Simulation summary

Al2AsSb (No. 21) by GGA-PBEsol -> volume per atom 25.9 Å^3/atom
Ge2N4Sn (No. 160) by GGA-PBE -> volume per atom 11.4 Å^3/atom
SrCaCu2Sb2 (P-3m1), -2% uniaxial strain along [0001] by PET-OMat-S (machine-learned potential) -> volume per atom 24.6 Å^3/atom
AlMn2Sb (No. 4), ε_biax = +0.8% in the (100) plane by GGA-PBE -> volume per atom 15.4 Å^3/atom
rhombohedral perovskite lanthanum gallate, uniaxially strained by -0.75% along [0001] by r2SCAN+D4 -> volume per atom 11.7 Å^3/atom; vs measured: unstrained LaGaO3 (R-3c): volume = 11.91 Å³/atom (diffraction)
cubic BaZrO3 (Pm-3m), +0.8% uniaxial strain along [111] by vdW-DF2 -> volume per atom 16.0 Å^3/atom; vs measured: unstrained BaZrO3 (Pm-3m): volume = 14.73 Å³/atom (diffraction)
AgAuMgSn (No. 216) by PW91 -> volume per atom 20.1 Å^3/atom
Li8PbO6 (R-3), -1.6% uniaxial strain along [0001] by SevenNet-0+D3(BJ) (machine-learned potential) -> volume per atom 8.9 Å^3/atom; vs measured: unstrained Li8PbO6 (R-3): volume = 9.24 Å³/atom (diffraction)
ZnSiN2 (P-6m2), at 1.5 GPa by r2SCAN+rVV10 -> volume per atom 11.5 Å^3/atom
yttrium chromite (YCrO3) (No. 62) by PET-OMat-S (machine-learned potential) (remark: not the ground state) -> volume per atom 11.4 Å^3/atom
PtGe2 (Pnnm), -2% biaxial strain in the (001) plane by PET-MAD-S 1.6 (machine-learned potential) -> volume per atom 17.9 Å^3/atom; vs measured: unstrained PtGe2 (Pnnm): volume = 17.39 Å³/atom (diffraction)
ZrSi4GeN8 (I-4), -0.8% biaxial strain in the (001) plane by GGA-PBE -> volume per atom 10.9 Å^3/atom
NbReS2Se2 (No. 187) by r2SCAN+D3(BJ) -> volume per atom 19.5 Å^3/atom
Cu2O4Zn (No. 88), ε_biax = -1% in the (110) plane by GGA-PBEsol -> volume per atom 10.1 Å^3/atom
Pt2Ni2GeSi3 (Pm) by GGA-PBE -> volume per atom 14.2 Å^3/atom
As6Dy3Fe20 (No. 225) by GGA-PBE -> volume per atom 14.1 Å^3/atom
C2HfP3Zr4 (No. 166) by GGA-PBE -> volume per atom 16.1 Å^3/atom
TiAuCu2 (P4/mmm), -2% biaxial strain in the (001) plane by MACE-MPA-0 (machine-learned potential) -> volume per atom 14.5 Å^3/atom
NaCl-type barium sulphide by DFT-LDA -> volume per atom 30.9 Å^3/atom; vs measured: volume = 32.58 Å³/atom (diffraction)
Hf3O8Zr (No. 38), uniaxially strained by +1% along [001] by GGA-PBEsol -> volume per atom 11.0 Å^3/atom
Ta2SnPbS4 (P-6m2) by GGA-PBEsol -> volume per atom 20.8 Å^3/atom
BiNbO6Rb2 (No. 225) by PET-OMAD-S (machine-learned potential) -> volume per atom 14.0 Å^3/atom
Li2NbO6Ta (No. 146), ε_biax = +2.4% in the (0001) plane by PET-OMAD-S (machine-learned potential) -> volume per atom 10.9 Å^3/atom
Al2Ga3InN6 (No. 8), ε_biax = -3% in the (001) plane by DFT-LDA -> volume per atom 11.0 Å^3/atom